| Compound | Space group | Case | Functional | Result | experimental value |
|---|---|---|---|---|---|
| CdSnZn2Te4 | C2, monoclinic | - | HSE06 | computed energy gap 0.89 eV | - |
| rhombohedral Bi2Te3 | R-3m | +0.8% uniaxial strain along [0001] | HLE17 | average electron effective mass 0.15 mₑ | unstrained Bi2Te3 (tetradymite, R-3m): electron mass 0.58 m_e (density-of-states) |
| Co6NiGe2Si2 | P3m1, trigonal | - | r2SCAN | density of states within about 0.4 eV of the Fermi energy 0.637 states/eV per atom; spin polarisation of the electronic states near the Fermi level -32.69 %; maximum spin magnetic moment on a single atom 1.925 μB | - |
| AgCu2GaS4 | Pmn21 | - | r2SCAN | lattice constant a 7.607 angstrom; b 6.407 angstrom; c-axis lattice parameter 6.319 angstrom; D_calc 4.669 g/cm³; mean NN distance 2.292 angstrom | - |
| NbIr2Al3 | P4/mmm, tetragonal | - | RPA@r2SCAN | formation enthalpy -0.77 eV atom⁻¹ | - |
| CrBiS2 | C2/m, monoclinic | - | r2SCAN+rVV10 | density of states within about 0.4 eV of the Fermi energy 0.131 states/eV per atom; maximum spin magnetic moment on a single atom 2.867 μB | - |
| Ba2CoZnO2S2 | P3m1, trigonal | - | optB88-vdW | magnetic moment per atom 0.38 μB/atom | - |
| ordered Ga0.4Al0.6N | Imm2, orthorhombic | +2.25% shear strain between [001] and [100] | TASK | computed minimum vertical band gap 4.393 eV | Ga0.4Al0.6N (alloy, wurtzite, P63mc): band gap 4.72 eV (film, 295 K, optical transmission) |